Calculated properties

When Cs2HfHo2Te6 (C2/m) is calculated with r2SCAN+rVV10, the atomic volume is 39.5 Å³/atom.

We ran r²SCAN on Th6Mn23-type Y6Fe23 (Fm-3m) and found that its atomic volume is 15.3 Å³/atom. Experimentally, it has a volume of 15.35 Å³/atom (diffraction).

When Cl4Rb2Ti (I4/mmm) is calculated with r2SCAN+U+rVV10, the atomic volume is 29.2 Å³/atom.

We ran r²SCAN on Co5ScTi4 (P4/mmm) and found that its atomic volume is 13.8 Å³/atom.

When Tl2AgVBr6 (P-1) is calculated with r2SCAN+U+rVV10, the atomic volume is 28.9 Å³/atom.

When Br4CsFeNa (P-1) is calculated with r2SCAN+U+rVV10, the atomic volume is 33.1 Å³/atom.

We ran r²SCAN on ordered Sc3Hf1.5Zr0.5 (P21/m) and found that its atomic volume is 23.6 Å³/atom.

When BaHgSbH (P3m1) is calculated with r2SCAN+rVV10, the atomic volume is 25.4 Å³/atom.